formula  space group  theory  remark  result  experiment
indium gallium oxide InGa3O6  R3  DFT-PBE  -  Voigt–Reuss–Hill shear modulus 74.50 GPa; Young's modulus (Voigt–Reuss–Hill average) 196.3 GPa; elastic constant C11 318.6 GPa; elastic constant C12 152.5 GPa; elastic constant C13 103.5 GPa; elastic constant C33 272.5 GPa  -
Hf-Ta compound Hf2Ta3  C2/m  PET-OMAD-S (machine-learned potential)  -  Voigt–Reuss–Hill shear modulus 27.76 GPa; Young's modulus (Voigt–Reuss–Hill average) 77.74 GPa; polycrystalline Poisson's ratio ν (Hill average) 0.400; longitudinal acoustic velocity (polycrystalline average) 3.261 km s⁻¹; polycrystalline transverse sound velocity 1.329 km s⁻¹; Debye temperature from elastic constants 167.8 K  Hf2Ta3 (alloy, Im-3m): Debye temperature 170.9 K (calorimetric, T^3 term of low-temperature heat capacity)
SiGe2C5  I-42m  DFT-PBEsol  -  Voigt–Reuss–Hill shear modulus 195.7 GPa; Young's modulus (Voigt–Reuss–Hill average) 459.7 GPa; enthalpy of mixing ΔH_mix from the P-4m2 end members Si3Ge and GeC3 -250.3 meV atom⁻¹  -
yttrium scandium aluminum nitride YScAlN3  P3m1  SevenNet-0 (machine-learned potential)  -  Voigt–Reuss–Hill shear modulus 86.92 GPa; Young's modulus (Voigt–Reuss–Hill average) 228.8 GPa; elastic constant C11 303.6 GPa; elastic constant C12 159.3 GPa; elastic constant C13 141.9 GPa; elastic constant C33 378.0 GPa  -
BiSb3Se2Te4  Cm  PBE+D3(BJ)  -  Voigt–Reuss–Hill shear modulus 23.62 GPa; Young's modulus (Voigt–Reuss–Hill average) 58.72 GPa  -
SnSiGe4N8  Pm  PET-OMAD-S (machine-learned potential)  -  Voigt–Reuss–Hill shear modulus 70.08 GPa; Young's modulus (Voigt–Reuss–Hill average) 179.3 GPa; highest phonon frequency at q = 0 for the cell used in the calculation 922.5 cm⁻¹; enthalpy of mixing ΔH_mix from the P21/m end members SnGe2N4 and SiGe2N4 42.08 meV atom⁻¹; polycrystalline Poisson's ratio ν (Hill average) 0.280; Vickers hardness (empirical model) 10.58 GPa  -
Cd2SeS  P-4m2  MACE-MPA-0 (machine-learned potential)  -  Voigt–Reuss–Hill shear modulus 13.53 GPa; Young's modulus (Voigt–Reuss–Hill average) 36.84 GPa; enthalpy of mixing ΔH_mix from the F-43m end members CdSe and CdS 4.602 meV atom⁻¹; polycrystalline Poisson's ratio ν (Hill average) 0.362; longitudinal acoustic velocity (polycrystalline average) 3.555 km s⁻¹; polycrystalline transverse sound velocity 1.654 km s⁻¹  -
Pt-Pd-Al-Zn compound Pt2Pd2AlZn3  Fmm2  SevenNet-0 (machine-learned potential)  doubtful: it relaxed to a cell whose proportions differ from the given one's by over 8%  Voigt–Reuss–Hill shear modulus 13.44 GPa; Young's modulus (Voigt–Reuss–Hill average) 39.02 GPa; highest phonon frequency at q = 0 for the cell used in the calculation 255.8 cm⁻¹; enthalpy of mixing ΔH_mix from the Pmmm end members PtPdZn2 and PtPdAl2 -22.91 meV atom⁻¹; polycrystalline Poisson's ratio ν (Hill average) 0.452; longitudinal acoustic velocity (polycrystalline average) 3.612 km s⁻¹  -
Cs2NaLiSiO4  P1  MACE-MPA-0 (machine-learned potential)  -  Voigt–Reuss–Hill shear modulus 13.10 GPa; Young's modulus (Voigt–Reuss–Hill average) 35.15 GPa; highest phonon frequency at q = 0 for the cell used in the calculation 884.0 cm⁻¹; enthalpy of mixing ΔH_mix from the P-1 end members Cs2Li2SiO4 and Cs2Na2SiO4 17.80 meV atom⁻¹; polycrystalline Poisson's ratio ν (Hill average) 0.341; longitudinal acoustic velocity (polycrystalline average) 3.714 km s⁻¹  -
CsCl-type LiMg  -  PET-OMat-S (machine-learned potential)  -  Voigt–Reuss–Hill shear modulus 15.68 GPa; Young's modulus (Voigt–Reuss–Hill average) 38.78 GPa; polycrystalline Poisson's ratio ν (Hill average) 0.237; longitudinal acoustic velocity (polycrystalline average) 5.927 km s⁻¹; polycrystalline transverse sound velocity 3.481 km s⁻¹; Debye temperature from elastic constants 422.9 K  -
yttrium scandium nitride YScN2  P4/mmm  DFT-PBE  -  Voigt–Reuss–Hill shear modulus 132.9 GPa; Young's modulus (Voigt–Reuss–Hill average) 317.7 GPa; elastic constant C11 352.1 GPa; elastic constant C12 78.08 GPa; elastic constant C13 89.52 GPa; elastic constant C33 345.7 GPa  -
Ag3NbTeS3  R3m  PET-OMAD-S (machine-learned potential)  -  Voigt–Reuss–Hill shear modulus 13.51 GPa; Young's modulus (Voigt–Reuss–Hill average) 34.78 GPa; highest phonon frequency at q = 0 for the cell used in the calculation 389.1 cm⁻¹; polycrystalline Poisson's ratio ν (Hill average) 0.288; longitudinal acoustic velocity (polycrystalline average) 3.038 km s⁻¹; polycrystalline transverse sound velocity 1.659 km s⁻¹  -
Nb4C3N2  C2/m  PET-OMat-S (machine-learned potential)  -  Voigt–Reuss–Hill shear modulus 95.27 GPa; Young's modulus (Voigt–Reuss–Hill average) 235.5 GPa; highest phonon frequency at q = 0 for the cell used in the calculation 818.6 cm⁻¹; polycrystalline Poisson's ratio ν (Hill average) 0.236; longitudinal acoustic velocity (polycrystalline average) 6.575 km s⁻¹; polycrystalline transverse sound velocity 3.866 km s⁻¹  -
zirconium nickel zinc germanide Zr2NiZnGe2  Immm  SevenNet-l3i5 (machine-learned potential)  -  Voigt–Reuss–Hill shear modulus 47.66 GPa; Young's modulus (Voigt–Reuss–Hill average) 127.0 GPa; polycrystalline Poisson's ratio ν (Hill average) 0.333; longitudinal acoustic velocity (polycrystalline average) 5.039 km s⁻¹; polycrystalline transverse sound velocity 2.524 km s⁻¹; Debye temperature from elastic constants 329.7 K  -
magnesium cadmium oxide MgCdO2  P4/mmm  DFT-PBEsol  -  Voigt–Reuss–Hill shear modulus 71.84 GPa; Young's modulus (Voigt–Reuss–Hill average) 184.4 GPa; enthalpy of mixing ΔH_mix from the Fm-3m end members CdO and MgO 120.7 meV atom⁻¹; polycrystalline Poisson's ratio ν (Hill average) 0.284; longitudinal acoustic velocity (polycrystalline average) 6.289 km s⁻¹; polycrystalline transverse sound velocity 3.456 km s⁻¹  -
TaNbCN  Pm  PET-MAD-S 1.6 (machine-learned potential)  -  Voigt–Reuss–Hill shear modulus 161.0 GPa; Young's modulus (Voigt–Reuss–Hill average) 400.1 GPa; polycrystalline Poisson's ratio ν (Hill average) 0.242  -
Fe-Co-Pd-Ni compound FeCoPdNi  Pmmm  EAM (force field)  -  Voigt–Reuss–Hill shear modulus 52.61 GPa; Young's modulus (Voigt–Reuss–Hill average) 141.8 GPa; polycrystalline Poisson's ratio ν (Hill average) 0.348  -
Hf3VO8  C2/m  PET-OMat-S (machine-learned potential)  -  Voigt–Reuss–Hill shear modulus 101.7 GPa; Young's modulus (Voigt–Reuss–Hill average) 262.3 GPa; highest phonon frequency at q = 0 for the cell used in the calculation 774.2 cm⁻¹; polycrystalline Poisson's ratio ν (Hill average) 0.289; longitudinal acoustic velocity (polycrystalline average) 6.487 km s⁻¹; polycrystalline transverse sound velocity 3.531 km s⁻¹  -
SiGe3O8  C2  MACE-MPA-0 (machine-learned potential)  -  Voigt–Reuss–Hill shear modulus 27.43 GPa; Young's modulus (Voigt–Reuss–Hill average) 54.63 GPa; enthalpy of mixing ΔH_mix from the P41212 end members SiO2 and GeO2 5.099 meV atom⁻¹  -
PbCd2Zn3Se6  Cm  PET-MAD-S 1.6 (machine-learned potential)  -  Voigt–Reuss–Hill shear modulus 17.62 GPa; Young's modulus (Voigt–Reuss–Hill average) 46.50 GPa; polycrystalline Poisson's ratio ν (Hill average) 0.320; longitudinal acoustic velocity (polycrystalline average) 3.370 km s⁻¹; polycrystalline transverse sound velocity 1.736 km s⁻¹; Debye temperature from elastic constants 195.1 K  -
Y4SbAsS3  P-6m2  optB88-vdW  doubtful: differences from other cells or methods may come from unequal k-meshes, smearings or other settings  Voigt–Reuss–Hill shear modulus 33.08 GPa; Young's modulus (Voigt–Reuss–Hill average) 84.90 GPa; elastic constant C11 111.2 GPa; elastic constant C12 54.39 GPa; elastic constant C13 36.23 GPa; elastic constant C33 112.2 GPa  -
AlGaP2O8  C2  MACE-MPA-0 (machine-learned potential)  -  Voigt–Reuss–Hill shear modulus 25.69 GPa; Young's modulus (Voigt–Reuss–Hill average) 49.79 GPa; enthalpy of mixing ΔH_mix from the C2221 end members GaPO4 and AlPO4 -1.909 meV atom⁻¹; polycrystalline Poisson's ratio ν (Hill average) -0.031; longitudinal acoustic velocity (polycrystalline average) 4.468 km s⁻¹; polycrystalline transverse sound velocity 3.206 km s⁻¹  -
In4AlP2As3  Cm  PET-OMAD-S (machine-learned potential)  -  Voigt–Reuss–Hill shear modulus 28.44 GPa; Young's modulus (Voigt–Reuss–Hill average) 73.82 GPa; polycrystalline Poisson's ratio ν (Hill average) 0.298; Vickers hardness (empirical model) 4.294 GPa; longitudinal acoustic velocity (polycrystalline average) 4.465 km s⁻¹; polycrystalline transverse sound velocity 2.396 km s⁻¹  -
GeBiTe2  P2/m  PET-MAD-S 1.6 (machine-learned potential)  -  Voigt–Reuss–Hill shear modulus 17.12 GPa; Young's modulus (Voigt–Reuss–Hill average) 46.00 GPa; polycrystalline Poisson's ratio ν (Hill average) 0.343; longitudinal acoustic velocity (polycrystalline average) 3.145 km s⁻¹; polycrystalline transverse sound velocity 1.537 km s⁻¹; Debye temperature from elastic constants 164.1 K  -
zinc-blende CdO  -  vdW-DF  doubtful  Voigt–Reuss–Hill shear modulus 17.12 GPa; Young's modulus (Voigt–Reuss–Hill average) 48.18 GPa; elastic constant C11 96.75 GPa; elastic constant C12 81.56 GPa; elastic constant C44 29.22 GPa; polycrystalline Poisson's ratio ν (Hill average) 0.407  -
SnSi5C6  P3m1  PET-OMat-S (machine-learned potential)  -  Voigt–Reuss–Hill shear modulus 156.5 GPa; Young's modulus (Voigt–Reuss–Hill average) 365.6 GPa; elastic constant C11 401.0 GPa; elastic constant C12 88.19 GPa; elastic constant C13 48.65 GPa; elastic constant C33 479.8 GPa  -
Ni-Cu-Ag compound NiCuAg  Cmcm  EAM (force field)  -  Voigt–Reuss–Hill shear modulus 27.65 GPa; Young's modulus (Voigt–Reuss–Hill average) 76.90 GPa; highest phonon frequency at q = 0 for the cell used in the calculation 227.3 cm⁻¹; enthalpy of mixing ΔH_mix from the I4/mmm end members NiCu2 and NiAg2 46.22 meV atom⁻¹; polycrystalline Poisson's ratio ν (Hill average) 0.391; longitudinal acoustic velocity (polycrystalline average) 4.083 km s⁻¹  -
Al3PAsSb  P3m1  DFT-PBEsol  -  Voigt–Reuss–Hill shear modulus 36.37 GPa; Young's modulus (Voigt–Reuss–Hill average) 92.56 GPa; elastic constant C11 122.3 GPa; elastic constant C12 42.37 GPa  -
SnSi9Ge2  Fmm2  GFN1-xTB (tight binding)  -  Voigt–Reuss–Hill shear modulus 29.95 GPa; Young's modulus (Voigt–Reuss–Hill average) 79.44 GPa; highest phonon frequency at q = 0 for the cell used in the calculation 460.7 cm⁻¹; enthalpy of mixing ΔH_mix from the Fmm2 end members SnSi3 and Si3Ge -31.23 meV atom⁻¹; polycrystalline Poisson's ratio ν (Hill average) 0.326; Vickers hardness (empirical model) 4.523 GPa  -
cesium potassium tin chloride CsKSnCl6  F-43m  DFT-PBE  -  Voigt–Reuss–Hill shear modulus 4.14 GPa; Young's modulus (Voigt–Reuss–Hill average) 10.93 GPa; elastic constant C11 15.29 GPa; elastic constant C12 7.49 GPa; elastic constant C44 4.31 GPa  -
AlIn3P2Sb2  Fmm2  PET-MAD-S 1.6 (machine-learned potential)  -  Voigt–Reuss–Hill shear modulus 26.55 GPa; Young's modulus (Voigt–Reuss–Hill average) 68.64 GPa; highest phonon frequency at q = 0 for the cell used in the calculation 374.2 cm⁻¹; enthalpy of mixing ΔH_mix from the P-4m2 end members In2PSb and Al2PSb 3.729 meV atom⁻¹; polycrystalline Poisson's ratio ν (Hill average) 0.292; Vickers hardness (empirical model) 4.010 GPa  -
Sn2SiGeO8  P1  SevenNet-l3i5 (machine-learned potential)  -  Voigt–Reuss–Hill shear modulus 12.94 GPa; Young's modulus (Voigt–Reuss–Hill average) 31.68 GPa; highest phonon frequency at q = 0 for the cell used in the calculation 999.0 cm⁻¹; enthalpy of mixing ΔH_mix from the C2 end members SnSiO4 and SnGeO4 5.433 meV atom⁻¹; polycrystalline Poisson's ratio ν (Hill average) 0.224; longitudinal acoustic velocity (polycrystalline average) 3.276 km s⁻¹  -